First-principles data

Task: estimate the LDA result for intermetallic AgCu$_2$Sn [No. 225].
Answer: mean density of states in a window of roughly ±0.2 eV centred on E$_F$ 0.226 states/eV per atom and Fermi velocity averaged over the Fermi surface 11.65 10⁵ m/s

Q: What does PBE+U give for Sr$_3$MnSi$_2$O$_8$ [No. 15]?
A: The total magnetic moment per atom is 0.4 μ_B/atom.

Task: estimate the r²SCAN result for Pb$_4$SSe$_3$ [No. 139].
Answer: orientationally averaged effective hole mass (harmonic average) 0.134 m₀

Q: What does PET-OMAD-S (machine-learned potential) give for GeSi$_3$C$_3$Sn [No. 160]?
A: The lowest q = 0 optical phonon frequency ν$_{opt}$ (minus sign if imaginary) is 87.89 cm^-1.

Q: What does GGA-PBE give for a sheet of HfZrSiGeTe8 (+2% uniaxial strain along a shortest lattice vector, other dimensions held)?
A: The E$_{vac}$ − E$_{CBM}$ is 4.0 eV.

Task: estimate the r²SCAN result for In5AlN6 [Pmm2].
Answer: lowest q = 0 optical phonon frequency ν$_{opt}$ (minus sign if imaginary) 67.94 cm^-1

Task: estimate the GGA-PBE result for intermetallic WRh [No. 123].
Answer: mean density of states in a window of roughly ±0.2 eV centred on E$_F$ 0.490 states/eV per atom, Fermi velocity averaged over the Fermi surface 7.303 10⁵ m/s, isotropic shear modulus μ (Hill approximation) 156.5 GPa, aggregate Young's modulus Y (VRH) 398.9 GPa, stiffness matrix element C11 601.4 GPa and stiffness matrix element C12 95.96 GPa

Q: What does PET-OMAD-S (machine-learned potential) give for Ge$_2$Si$_4$C [No. 8] (-3% (010) biaxial strain)?
A: The energy difference ΔE with respect to the unstrained lattice is 20.79 meV per atom and the mean biaxial stress (tension positive) is -6.469 GPa.

Task: estimate the r²SCAN result for Cs2NaAlF6 [Fm-3m] (on the lattice of Cs2NaFeF6).
Answer: electron band mass 0.48 m₀

Task: estimate the PET-OMat-S+D3(BJ) (machine-learned potential) result for BaNb2P2O11 [R-3m] (remark: without LO-TO splitting).
Answer: ω$_{max}$(Γ) 1136 cm^-1

Task: estimate the TPSS result for the ruthenium cobalt nickel silicide RuCo$_2$NiSi$_8$ [No. 12] (+1% (010) biaxial strain) (remark: doubtful: the average over energy may be far from the value at the Fermi level itself, and can even change the other way).
Answer: mean density of states in a window of roughly ±0.4 eV centred on E$_F$ 0.368 states/eV per atom

Q: What does mBJ give for Zr$_3$GeO$_8$ [No. 47]?
A: The electron band mass is 0.46 m₀.

Task: estimate the GGA-PBEsol result for the niobium titanium molybdenum nitride NbTi$_2$MoN$_4$ [No. 123] (external pressure of 4 GPa).
Answer: calculated electronic band gap 0.0 eV

Q: What does PET-MAD-S 1.6 (machine-learned potential) give for Al$_3$PAsSb [No. 156]?
A: The stiffness matrix element C44 is 33.19 GPa, the ν$_{VRH}$ is 0.264, the hardness (Vickers, empirical estimate) is 5.427 GPa, the speed of sound (longitudinal, polycrystalline) is 5.629 km s⁻¹, the v$_t$ (polycrystal) is 3.189 km s⁻¹ and the Debye temperature Θ$_D$ from the average sound velocity is 365.1 K.

Task: estimate the GGA-PBE result for RbLaTiO4 [I4mm] (-2.4% biaxial strain in the (100) plane).
Answer: calculated electronic band gap 2.6 eV

Q: What does r²SCAN give for alpha-LiH$_2$N [No. 82] (-3% (110) biaxial strain)?
A: The energy difference ΔE with respect to the unstrained lattice is 3.019 meV per atom and the mean biaxial stress (tension positive) is -2.138 GPa.

Q: What does GGA-PBEsol give for ZrSi$_7$C$_8$ [No. 6]?
A: The formation enthalpy is -0.1 eV atom⁻¹.

Q: What does GGA-PBE give for LiB4Ge [Pmmm]?
A: The atomic volume is 10 Å³/atom.

Task: estimate the PET-MAD-S 1.6 (machine-learned potential) result for intermetallic In$_3$AuSn [No. 8] (-1.2% (001) biaxial strain).
Answer: energy difference ΔE with respect to the unstrained lattice 1.619 meV per atom and mean biaxial stress (tension positive) -0.833 GPa

Task: estimate the RPBE result for BaSrTi2O6 [P4mm] (+2.4% uniaxial strain along [100]).
Answer: energy difference ΔE with respect to the unstrained lattice 4.045 meV per atom and uniaxial stress (tension positive) 4.075 GPa

Q: What does GGA-PBE give for the indium gallium aluminum oxide In$_2$GaAlO$_6$ [No. 187] (+3% (11$\bar{2}$0) biaxial strain)?
A: The energy difference ΔE with respect to the unstrained lattice is 17.00 meV per atom and the mean biaxial stress (tension positive) is 7.957 GPa.

Q: What does GGA-PBEsol give for intermetallic Co$_3$Pd [No. 123]?
A: The D$_{calc}$ is 10.19 g/cc, the nearest-neighbor distance averaged over all atoms is 2.462 Å, the cell parameter a is 2.563 Å, the lattice parameter c is 7.024 Å and the average Pd-site bond length (12 nearest neighbors) is 2.603 Å.

Task: estimate the HSE06@PBE result for AlB$_7$N$_8$ [No. 35] ([100] axis strained uniaxially by -0.5%).
Answer: calculated lowest direct band-gap energy E$_{dir}$ 5.449 eV

Task: estimate the PET-OMat-S (machine-learned potential) result for Ta$_2$NbCN$_2$ [No. 44] (+1% (001) biaxial strain).
Answer: atomic volume 12 Å³/atom

Task: estimate the PBE0@PBE result for a two-dimensional structure of AuHO$_2$ (-1.5% uniaxial strain along the shortest lattice vector).
Answer: calculated lowest direct band-gap energy E$_{dir}$ 4.490 eV

Q: What does LDA give for Zn$_2$SSe [No. 115]?
A: The atomic volume is 20 Å³/atom.

Q: What does SevenNet-l3i5+D3(BJ) (machine-learned potential) give for the cadmium zinc oxide CdZnO$_2$ [No. 160]?
A: The atomic volume is 14 Å³/atom.

Q: What does PET-OMat-S (machine-learned potential) give for the zinc cadmium telluride ZnCdTe$_2$ [No. 115] (+2.4% (001) biaxial strain)?
A: The energy difference ΔE with respect to the unstrained lattice is 4.994 meV per atom and the mean biaxial stress (tension positive) is 1.002 GPa.

Experimentally, FePt (P4/mmm) has a net moment of 1.7 μB/atom.
Q: What does GGA-PBEsol give for iron platinum (FePt) [No. 221] (remark: not the ground state)?
A: The total magnetic moment per atom is 1.7 μ_B/atom.

Q: What does HSE06@PBE give for Ag$_2$Mg$_2$CS [No. 99] (lattice parameters set to Na$_2$Mg$_2$CS values)?
A: The calculated lowest direct band-gap energy E$_{dir}$ is 1.172 eV.

Task: estimate the GGA-PBEsol result for CdZn$_4$S$_3$Se$_2$ [No. 160].
Answer: bulk modulus B$_0$ 68 GPa

Experiment gives unstrained AlTaO4 (Pbcn) a volume of 10.06 Å³/atom (diffraction).
Task: estimate the PET-OMat-S (machine-learned potential) result for alumotantite (aluminium tantalate) ([010] axis strained uniaxially by +2%).
Answer: atomic volume 10 Å³/atom